DFT results

Formula, Symmetry, System, Functional, Remark, Result, observed
LaPdCuZn, R3m, "neutral Cu vacancy, 32-atom cell, from the pure elements", PET-OMat-S (machine-learned potential), -, formation energy 0.48 eV, -
ordered Ba0.75Ca0.25Te, Cmmm, -, hybrid DFT (HSE06), doubtful, mean electron effective mass 0.38 electron masses, -
La3Pt3Ge, P-1, -, MACE-MPA-0 (machine-learned potential), -, volume 24.2 Å³ per atom, -
AgSe2NbO7, Cmcm, "tellurium-for-selenium substitution, 1-in-8 replacement", rVV10, -, computed widest gap near the Fermi level 1.500 eV; computed gap between filled and empty levels 1.500 eV, "undoped AgSe2NbO7 (Cmcm): band gap 3.12 eV (powder, 295 K, diffuse reflectance)"
InTe, Fm-3m, -, DFT (LDA), -, density of states within about 0.4 eV of the Fermi level 0.455 states/eV per atom, -
NiAgAl3, R3m, "neutral nickel-on-aluminum antisite (next to 3 Ni), vs. pure elements, 35 atoms/cell", hybrid DFT (HSE06), doubtful: it includes the strain energy of another functional's geometry, formation energy -0.04 eV, -
Ni8Cu3(100) surface, C2/m, 3.8 Å thick layer, DFT (r2SCAN), -, work function 4.74 eV, -
Mg3Y2Co2, Cmmm, "(100) surface, 5.6 Å film", DFT (PBEsol), -, mean distance to the nearest neighbour 2.619 Å; distance between the film's outermost nuclei 4.104 Å; shortest distance between two atoms 2.214 Å, -
MgZr2Ir3(101) surface, P4/mmm, 12.4 Å thick layer, rMS-RPBEl, -, density of states within about 0.2 eV of the Fermi level 0.493 states/eV per atom, -
VCo3, Pm-3m, "gold-for-vanadium substitution, 1-in-8 replacement", rev-vdW-DF2, -, density of states within about 0.4 eV of the Fermi level 1.222 states/eV per atom, -
AgCuF6, R-3, "(11-20) surface, 13.1 Å film", hybrid DFT (HSE06), -, net magnetic moment 0.00 μB per atom, -
TiCoAl(010) surface, Cmcm, 10.4 Å thick layer, HSE12, -, work function 4.38 eV, -